CeCoSi [P4/nmm], (001) facet; DFT-PBE; surface energy per unit area: 0.62 J m⁻²
Si: silicon with 2 B added and 3 Si removed, structure 1c20d2; DFT-r2SCAN; energy referenced to the starting point: -0.17 eV
cation-first In₂PAs-on-GaInAs₂ heterojunction at a strain of +0%; PBE (remark: positive if it keeps its carrier in the second material); valence band edge offset: 0.145 eV; conduction band offset (CBO): 0.157 eV
LiCuTa2S4 [R-3m]; BEEF-vdW; magnetization M: 0.00 μ_B/atom
PrMg12 [I4/mmm]; DFT-r2SCAN; atomic volume: 23.8 Å³/atom; vs measured: volume = 24.59 Å³/atom (diffraction)
B-type NiSi₂/Si (1/3 B in plane 0, doping 2.5 × 10²⁰ cm⁻³); DFT-PBEsol; work of separation (WoS): 2.64 J m⁻²; depth of E_F in the slab's own bands: 0.049 eV
LaRu [Pm3̄m], no spin; DFT-PBE; theoretical energy gap: 0.00 eV
LaNiP [P6₃/mmc], (101̄2) facet; DFT-r2SCAN; r2SCAN molecular adsorption energy of CH₄: -0.17 eV; dissociative chemisorption energy of CH₄ with fragments on neighbouring sites at the r²SCAN level: -0.09 eV
CsLiY₂O₄ [P6₃/mmc]; DFT-r2SCAN; E_f: -2.97 eV per atom
tetragonal germanium monoarsenide; r2SCAN+rVV10; magnetization M: 0.00 μ_B/atom
Pt/Pd(111) surface strained by +1%; RPBE with the computational hydrogen electrode; overpotential for O₂ reduction: 0.556 V
Cd₂(SO₃)(SO₄) [Pm]; DFT-r2SCAN; E_f: -1.43 eV per atom
Pr2Rh3Ge5 [Ibam]; DFT-r2SCAN; ρ_calc: 8.55 g cm⁻³; ΔE vs. competing phases: -18 meV atom⁻¹; DOS at the Fermi level: 0.43 per eV per atom
La₂IrSi [I4/mmm], (100) facet; r2SCAN+rVV10; workfunction: 2.17 eV
Hg3S2F2 [I213], O on F's site; DFT-r2SCAN; spectral width of the emission at room temperature: 0.42 eV; Huang–Rhys parameter S of the defect center: 28.7
ZrO2: monoclinic ZrO2 with 1 H added, in charge state +1, structure 64a1bb; PBEsol; energy referenced to the starting point: -0.54 eV
CsAu4Sn4 [P3m1]; DFT-PBE; E_f: -0.18 eV per atom
Bi₂GeTe₄ [R3̄m], compare: mixture; PBE against the same mixture; E(compound) − E(competing-phase mixture) in DFT-PBE: 5 meV atom⁻¹
Sr₃PO₄N [C2/m]; DFT-r2SCAN; theoretical minimum direct energy gap: 4.33 eV
doped Ga₃InAsP₃ layer (d = 0.92 µm, N = 1·10¹⁵ cm⁻³); DFT-PBEsol; formation energy relative to the binaries: 41.4 meV atom⁻¹
ThZr₃Te [I4/mmm]; r2SCAN+rVV10; atomic volume: 25.4 Å³/atom
AcGaGe [P3m1], (112̄2) facet; DFT-r2SCAN; surface energy per unit area: 0.86 J m⁻²
BaRh₂P₂ [I4/mmm], (103) facet; DFT-r2SCAN; surface energy per unit area: 0.80 J m⁻²
barium chromate(VI) [I4̄2m]; r2SCAN+rVV10; E_f: -2.57 eV per atom; vs measured: BaCrO4 (Pnma): formation enthalpy = -1428 kJ/mol (298 K)